Computed values

When the (001) Cs$_{2}$NaTaSe$_{4}$ surface (space group Fddd, #70) is calculated with r²SCAN+rVV10, the surface energy is 0.2 J m-2.
When NiPt$_{2}$GaSb$_{2}$ (space group P6$_{3}$/mmc, #194) is calculated with DFT-r2SCAN, the G-modulus is 46 GPa and the E-modulus is 124 GPa.
We ran r²SCAN+rVV10 on BeSnF4 (space group Cm) and found that its D$_{calc}$ is 4.07 g/cm^3 and its E$_{coh}$ is 4.78 eV/atom.
We ran DFT-r2SCAN on YAg$_{4}$SnSb$_{2}$Te$_{8}$ (space group C2/m, #12) and found that its D$_{calc}$ is 6.93 g/cm^3, its E$_{hull}$ (compound itself excluded from the hull) is 37 meV atom⁻¹, its E$_{coh}$ is 2.98 eV/atom and its electronic DOS g(E$_{F}$) is 0.16 per eV per atom.
We ran r²SCAN+rVV10 on Mg$_{30}$HgZnSe$_{31}$ (space group Cm, #8) and found that its volume per atom is 20 Å³ per atom.
When MgHfSe$_{3}$ (space group Fddd, #70) is calculated with DFT-HSE06, the calculated direct band gap is 1.75 eV.
When ScV3O9 (space group C2/c) is calculated with DFT-r2SCAN, the D$_{calc}$ is 2.66 g/cm^3, the E$_{hull}$ (compound itself excluded from the hull) is -3 meV atom⁻¹ and the E$_{coh}$ is 6.14 eV/atom.
We ran r²SCAN+rVV10 on TiSi2-type TiGe$_{2}$ and found that its volume per atom is 16 Å³ per atom. In experiments on TiGe2 (Fddd), the volume is 15.97 Å³/atom (diffraction).
When Ba2FeS4 (space group P21/m) is calculated with r²SCAN+rVV10, the magnetic moment per atom is 0.0 μ_B/atom.
We ran r²SCAN+rVV10 on Zn$_{3}$In$_{3}$GaAl$_{3}$SnSbN$_{12}$ (space group P1, #1) and found that its magnetic moment per atom is 0.0 μ_B/atom.
When ordered MgSe$_{0.2}$S$_{0.8}$ (space group C2/m, #12) is calculated with HSE06+D3, the magnetic moment per atom is 0.0 μ_B/atom.
When Li2BaMgTe3 (space group C2/m) is calculated with DFT-r2SCAN, the ΔH$_{f}$ is -1.4 eV/atom.
We ran RPBE on the (001) ZrSiAs surface (space group P4/nmm, #129) (slab: large) and found that its ΔE_NH$_{3}$* (RPBE) is -0.26 eV.
When FrRbS (space group R-3m, #166) is calculated with rev-vdW-DF2, the D$_{calc}$ is 4.42 g/cm^3 and the E$_{hull}$ (compound itself excluded from the hull) is 40 meV atom⁻¹.
When Sr$_{5}$O$_{4}$Te (space group Cmcm, #63) is calculated with DFT-r2SCAN, the K$_{0}$ is 60 GPa.
When ZrNbC2 (space group R-3m) is calculated with DFT-r2SCAN, the ΔH$_{f}$ is -0.8 eV/atom.
We ran DFT-r2SCAN on the (100) BiZn$_{6}$InSn$_{4}$O$_{6}$ surface (space group Pm, #6) (remark: on the ZnO side of (100), O next to Zn, H to O) and found that its energy barrier for H$_{2}$O dissociation from the molecularly adsorbed state (r²SCAN) is 0.29 eV, its energy of the H$_{2}$O dissociation transition state with the r2SCAN functional is -0.88 eV and its adsorption energy ΔE$_{ads}$ of H$_{2}$O dissociated into neighboring fragments, calculated with r2SCAN is -1.16 eV.
We ran DFT-PBEsol on the (010) SrLa$_{4}$NiS$_{4}$ surface (space group Cmcm, #63) (ISPIN = 1) and found that its workfunction is 2.0 eV.
We ran DFT-r2SCAN on TaPt (space group P4/nmm) and found that its volume per atom is 17 Å³ per atom.
When AlSiS$_{3}$ (space group R-3, #148) is calculated with optB86b-vdW, the calculated electronic band gap is 2.3 eV.
We ran DFT-r2SCAN on the (100) Mg$_{6}$Cd$_{6}$Sn$_{12}$BiP$_{23}$ surface (space group P1, #1) and found that its surface energy is 0.8 J m-2.
When Ba$_{2}$TeO$_{5}$ (space group Pnma, #62) is calculated with DFT-r2SCAN, the K$_{0}$ is 90 GPa.
We ran DFT-r2SCAN on Ti$_{22}$N$_{29}$ (space group C2/m, #12) and found that its G-modulus is 144 GPa and its E-modulus is 359 GPa.
We ran DFT-r2SCAN on Ta$_{5}$Re$_{2}$Pd (space group P4/mmm, #123) and found that its G-modulus is 106 GPa and its E-modulus is 278 GPa.
We ran r²SCAN+rVV10 on the (21-30) surface of K2Hf3Pd9As3P4 (space group P-6) (remark: perhaps lowered by a distortion) and found that its surface energy is 1.1 J m-2.
When MgZn$_{2}$Be$_{3}$S$_{6}$ (space group Pna2$_{1}$, #33) is calculated with r²SCAN, without spin-orbit coupling, over all directions, the conduction-band effective mass is 0.69 m_0.
When KTa4BTe4 (space group Ima2) is calculated with DFT-r2SCAN, the ⟨γ⟩_Wulff is 0.20 J m-2, the surface area fraction of the dominant form on the equilibrium crystal shape is 76 %, the particle flatness (Wulff model) is 1.43, the elongation of the Wulff shape is 4.64 and the formation energy ΔE$_{f}$ for a 5 nm crystallite is -0.624 eV/atom.
We ran DFT-r2SCAN on LuNiB$_{4}$ (space group Pbam, #55) and found that its K$_{0}$ is 211 GPa.
We ran DFT-PBEsol on the (0001) Ni$_{2}$Ge surface (space group P-62m, #189) (ISPIN = 1) and found that its surface energy is 1.8 J m-2.
When the (101) ScTi$_{8}$O$_{6}$ surface (space group P2/m, #10) is calculated with DFT-r2SCAN, the surface energy is 1.6 J m-2.
When the (11-21) C40 NbSi$_{2}$ surface is calculated with DFT-r2SCAN, the surface energy is 2.0 J m-2.
When interstitial carbon in TbNi₃B₂ (space group P6/mmm) is calculated with DFT-r2SCAN (remark: in a cell of 18 atoms), the binding energy of a single interstitial C atom is -0.71 eV and the ΔV on adding one C atom is 8.5 Å3.